Q: What does r2SCAN give for NaYbSi2O6 in C2/c (remark: the magnetic order is undecided)?
A: The net magnetic moment is 0.00 μB/atom.

Task: estimate the r2SCAN result for Cr3S4-type FeTi2S4.
Answer: density 3.92 g/cm³, energy above competing phases 2 meV/atom, cohesive energy 5.02 eV/atom and states at Fermi level 0.39 per eV per atom
Experiment gives it a density of 3.95 g/cm³ (heideite).

Task: estimate the optB86b-vdW result for α-BiB3O6 in C2.
Answer: volume 11.1 Å³/atom
Experiment gives it a volume of 11.13 Å³/atom (diffraction).

Task: estimate the PBE result for CsPbAlO4 in I-4.
Answer: volume 21.6 Å³/atom

Q: What does r2SCAN+rVV10 give for Zr2ZnN in Cmcm?
A: The net magnetic moment is 0.00 μB/atom.

Q: What does r2SCAN give for CsSnI3 in Cmcm?
A: The volume is 45.5 Å³/atom.
As measured, CsSnI3 (Pnma) has a volume of 43.59 Å³/atom (300 K, diffraction).

Q: What does r2SCANh give for CuAlPN3 in Cc?
A: The volume is 10.1 Å³/atom.

Task: estimate the HSE06 result for Rb2Fe4Se3S3 in Pm.
Answer: theoretical band gap 2.32 eV

Task: estimate the r2SCAN+rVV10 result for Ta4As3Te2 in R3m.
Answer: net magnetic moment 0.00 μB/atom

Task: estimate the r2SCAN result for Mn3Ru in Fm-3m.
Answer: largest atomic moment 3.73 μB, magnetisation 0.88 T, size of the spin polarisation at Fermi level 13 % and lead of parallel spins over the best other order -323.7 meV per magnetic atom

Task: estimate the r2SCAN result for Hf2Zr2In in I4/mmm.
Answer: density 9.61 g/cm³, cohesive energy 5.45 eV/atom and states at Fermi level 1.03 per eV per atom

Q: What does r2SCAN+D3 give for SbF3 in Ama2?
A: The volume is 15.9 Å³/atom.
Experiment gives it a volume of 16.76 Å³/atom (diffraction).

Q: What does PBE give for BaBeAs2 in Imm2?
A: The theoretical least direct gap is 0.42 eV.

Q: What does r2SCAN give for KIO3 in R3?
A: The volume is 17.8 Å³/atom.
When KIO3 (P1) is measured, the volume is 17.76 Å³/atom (diffraction).

Q: What does PBE give for MoOCl3 in P42nm?
A: The formation energy is -1.23 eV/atom.
As measured, MoOCl3 (phase not stated) has a formation enthalpy of -623.08 kJ/mol, or -1.2916 eV/atom.

Task: estimate the r2SCAN result for Ba2CuTaO6 in Fm-3m.
Answer: largest atomic moment 0.98 μB, magnetisation 0.00 T and lead of parallel spins over the best other order -112 meV per magnetic atom

Task: estimate the r2SCAN result for TiVRuGa in F-43m.
Answer: volume 14.3 Å³/atom

Task: estimate the PBEsol+DMFT at 600 K, paramagnetic result for MnVO3 in P-1 (double counting: following, kelvin: 600).
Answer: gap of the paramagnet by DMFT 0.6 eV, paramagnet's largest lasting local moment along one axis by DMFT 4.8 μB and largest instantaneous local moment along one axis by DMFT 4.78 μB

Q: What does PBE give for GaHf4Se8 in F-43m?
A: The volume is 25.5 Å³/atom.

Task: estimate the PBE result for NaHg2O2I in P6222.
Answer: theoretical least direct gap 1.69 eV

Task: estimate the r2SCAN result for CsCu(ClO4)Cl2 in Cmcm.
Answer: largest atomic moment 0.58 μB, magnetisation 0.00 T and lead of parallel spins over the best other order -9 meV per magnetic atom

Q: What does PBE give for Co4N in Pm-3m?
A: The volume is 10.3 Å³/atom.

Q: What does PBE give for Y2RuGa6 in Fm-3m?
A: The volume is 18.8 Å³/atom.

Q: What does PBE give for CsMnF4 in R-3?
A: The formation energy is -2.61 eV/atom.

Task: estimate the r2SCAN+U result for Fe2VO5F in Cc.
Answer: largest atomic moment 3.90 μB, magnetisation 0.00 T and lead of parallel spins over the best other order -108 meV per magnetic atom

Q: What does r2SCAN give for Mo4BP3 in Cmcm?
A: The formation energy is -0.58 eV/atom.

Q: What does r2SCAN give for La2BeSi3O10 in P32?
A: The volume is 12.3 Å³/atom.

Task: estimate the TASK result for orthorhombic MgSiN2 in Pna21.
Answer: theoretical excess of the least direct gap over the band gap in TASK 0.40 eV

Q: What does r2SCAN+U give for Ba2VWO6 in Fm-3m?
A: The formation energy is -2.84 eV/atom.

Task: estimate the PBE result for Cs2Tl2Pb in I4/m.
Answer: net magnetic moment 0.00 μB/atom

Task: estimate the r2SCAN result for OsTeSe in P213.
Answer: net magnetic moment 0.00 μB/atom

Q: What does r2SCAN give for Ta4CN3 in R3m?
A: The net magnetic moment is 0.00 μB/atom.